Computed values

* Nb2SrBa3O9 (P-3m1), Mg_Nb defect, 1-in-4 replacement: hybrid DFT (HSE06) a-axis lattice constant 5.901 angstrom, unit-cell edge length c 7.784 angstrom, per-atom volume change ΔV/V_0 0.070 %
* ordered Cd0.875Zn0.125Se (Cm), Br_Se defect (site 1 of 8), 1-in-16 replacement: DFT (r2SCAN) a-axis lattice constant 29.21 angstrom, unit cell dimension b 4.310 angstrom, unit-cell edge length c 7.522 angstrom, average distance from the dopant site to its 4 nearest neighbors 2.869 angstrom, per-atom volume change ΔV/V_0 2.047 %
* Ni5PdCo2 (R3m), Pt_Ni defect (site 2 of 5), with 5% platinum: DFT (r2SCAN) a-axis lattice constant 2.538 angstrom, unit-cell edge length c 49.12 angstrom, average distance from the dopant site to its 12 nearest neighbors 2.537 angstrom, per-atom volume change ΔV/V_0 1.527 %
* Zn2MgSr (R-3m): DFT (PBEsol) a-axis lattice constant 4.581 angstrom, unit-cell edge length c 16.26 angstrom, crystal density 4.093 g/cc, average nearest-neighbor distance 2.817 angstrom, minimum distance between any two atoms 2.689 angstrom
* Nb4BaO6 (P4/mmm), Pb_Nb defect (5-fold site), with 6.25% lead: DFT (r2SCAN) a-axis lattice constant 4.234 angstrom, unit-cell edge length c 8.200 angstrom, average distance from the dopant site to its 5 nearest neighbors 2.255 angstrom, per-atom volume change ΔV/V_0 1.829 %
* NiScLaP2 (P63mc): DFT (r2SCAN) a-axis lattice constant 4.024 angstrom, unit-cell edge length c 13.57 angstrom
* NaLiSn2Br6 (R3), Sb substituting for Sn (site 1 of 2), 1 in 6: DFT (r2SCAN) a-axis lattice constant 7.434 angstrom, unit-cell edge length c 20.30 angstrom, average distance from the dopant site to its 6 nearest neighbors 3.072 angstrom, per-atom volume change ΔV/V_0 -0.280 %
* Co3Cu2 (Cm), Pt substituting for Cu (next to 10 Co and 2 Cu), 1 in 12: DFT (r2SCAN) a-axis lattice constant 9.336 angstrom, unit cell dimension b 2.490 angstrom, unit-cell edge length c 9.709 angstrom, average distance from the dopant site to its 12 nearest neighbors 2.554 angstrom, per-atom volume change ΔV/V_0 1.436 %
* In2AsBi (I-42d), Cd_In defect, 1-in-16 replacement: DFT (r2SCAN) a-axis lattice constant 6.477 angstrom, unit-cell edge length c 12.65 angstrom, average distance from the dopant site to its 4 nearest neighbors 2.778 angstrom, per-atom volume change ΔV/V_0 -0.239 %
* CoCr2B2 (P4/mbm): DFT (r2SCAN) a-axis lattice constant 5.483 angstrom, unit-cell edge length c 2.976 angstrom, crystal density 6.850 g/cc, average nearest-neighbor distance 2.037 angstrom, minimum distance between any two atoms 1.795 angstrom
* WZn2MgN4 (I-42m): DFT (r2SCAN) a-axis lattice constant 4.699 angstrom, unit-cell edge length c 8.964 angstrom
* WFe4Zn (F-43m), Au substituting for Fe, 1 in 16: DFT (r2SCAN) a-axis lattice constant 6.773 angstrom, average distance from the dopant site to its 6 nearest neighbors 2.495 angstrom, per-atom volume change ΔV/V_0 3.671 %
* Ti6CSb2 (P-62m): DFT (r2SCAN) a-axis lattice constant 6.985 angstrom, unit-cell edge length c 3.440 angstrom
* rocksalt zinc(II) oxide (Fm-3m), Si_Zn defect, 1-in-16 replacement: DFT (r2SCAN) a-axis lattice constant 4.304 angstrom, average distance from the dopant site to its 6 nearest neighbors 1.828 angstrom, per-atom volume change ΔV/V_0 1.939 %
* zinc-blende HgSe (F-43m), Li substituting for Hg, 25% Li: DFT (r2SCAN) a-axis lattice constant 6.052 angstrom, average distance from the dopant site to its 4 nearest neighbors 2.528 angstrom, per-atom volume change ΔV/V_0 -6.657 %
* K6MnTe4 (P63mc): DFT (r2SCAN) a-axis lattice constant 10.97 angstrom, unit-cell edge length c 8.407 angstrom; vs experimental value: a = 10.911, c = 8.387 Å (diffraction)